{"formula": "ordered Ge1.5Si1.5C2", "sg": "R3m, No. 160", "xc": "SevenNet-l3i5 (machine-learned potential)", "mean atomic volume [Å³/atom]": 12.4}
{"formula": "VW3Se8", "sg": "Pmm2, No. 25", "xc": "r2SCAN+D3(BJ)", "mean atomic volume [Å³/atom]": 20.3}
{"formula": "BaInO3", "sg": "Pm-3m, No. 221", "xc": "LDA", "mean atomic volume [Å³/atom]": 14.4}
{"formula": "Sc2CuGe3", "sg": "P-6m2", "xc": "LDA", "mean atomic volume [Å³/atom]": 16.2}
{"formula": "MoTa2SnSe8", "sg": "P2/m, No. 10", "xc": "r2SCAN+rVV10", "mean atomic volume [Å³/atom]": 23.1}
{"formula": "Ta4Rh5P5", "sg": "I-4, No. 82", "case": "at 4 GPa", "xc": "r2SCAN", "mean atomic volume [Å³/atom]": 17.0}
{"formula": "Cs2NaLi2Br5", "sg": "P-1, No. 2", "xc": "r2SCAN", "mean atomic volume [Å³/atom]": 33.9}
{"formula": "antimonic oxide", "sg": "Cmmm, No. 65", "xc": "TM", "mean atomic volume [Å³/atom]": 13.7, "lab value": "Sb2O5 (C2/c): volume 11.37 Å³/atom (diffraction)"}
{"formula": "LaPtSbO6", "sg": "P312, No. 149", "xc": "PBEsol", "mean atomic volume [Å³/atom]": 13.8}
{"formula": "RbTe3", "sg": "C2/m", "xc": "PBEsol", "mean atomic volume [Å³/atom]": 44.3}
{"formula": "Pb4GaTaO8", "sg": "Cmmm, No. 65", "xc": "PBEsol", "mean atomic volume [Å³/atom]": 14.2}
{"formula": "stibnite diantimony trisulfide", "sg": "Pnma, No. 62", "case": "+0.75% uniaxial strain along [001]", "xc": "r2SCAN+D3(BJ)", "mean atomic volume [Å³/atom]": 24.6, "lab value": "unstrained Sb2S3 (Pnma): volume 24.16 Å³/atom (diffraction)"}
{"formula": "Zr2TiCo3Cu6", "sg": "Fmmm, No. 69", "case": "-1.6% biaxial strain in the (001) plane", "xc": "PET-OMat-S (machine-learned potential)", "mean atomic volume [Å³/atom]": 13.1}
{"formula": "Al2B4SbPAs4", "sg": "Cm, No. 8", "xc": "HSE06", "mean atomic volume [Å³/atom]": 16.7}
{"formula": "Rb3TaSeTe3", "sg": "Cmc21, No. 36", "case": "Cm order with 40% unlike pairs", "xc": "r2SCAN", "mean atomic volume [Å³/atom]": 42.2}
{"formula": "C10H8N2S", "sg": "P-1, No. 2", "case": "at 4.5 GPa", "xc": "MACE-MPA-0+D3(BJ) (machine-learned potential)", "remark": "doubtful: it relaxed to a cell whose proportions differ from the given one's by over 8%", "mean atomic volume [Å³/atom]": 8.7, "lab value": "C10H8N2S (P-1) at ambient pressure: volume 10.49 Å³/atom (120 K, diffraction)"}
{"formula": "In5GaN3Sb3", "sg": "P3m1, No. 156", "xc": "MACE-MPA-0 (machine-learned potential)", "mean atomic volume [Å³/atom]": 22.4}
{"formula": "La6PAs5", "sg": "C2/m, No. 12", "xc": "BEEF-vdW", "mean atomic volume [Å³/atom]": 29.7}
{"formula": "Ti2SiN", "sg": "R-3m, No. 166", "xc": "r2SCAN-L", "mean atomic volume [Å³/atom]": 12.6}
{"formula": "LaMg5Ga2", "sg": "Immm", "xc": "SevenNet-0 (machine-learned potential)", "mean atomic volume [Å³/atom]": 23.3}
{"formula": "NaAgI6", "sg": "P-1, No. 2", "case": "-0.75% biaxial strain in the (001) plane", "xc": "PBEsol", "mean atomic volume [Å³/atom]": 40.7}
{"formula": "EuAu", "sg": "Cmcm, No. 63", "case": "-1.6% biaxial strain in the (001) plane", "xc": "r2SCAN", "mean atomic volume [Å³/atom]": 26.6}
{"formula": "CuSe", "sg": "C2/m", "xc": "LDA", "remark": "doubtful: it relaxed to a cell whose proportions differ from the given one's by over 8%", "mean atomic volume [Å³/atom]": 15.6, "lab value": "CuSe (P63/mmc): volume 19.31 Å³/atom (diffraction)"}
{"formula": "hexagonal InGaO3", "xc": "HSE06", "mean atomic volume [Å³/atom]": 11.5, "lab value": "volume 11.42 Å³/atom (diffraction)"}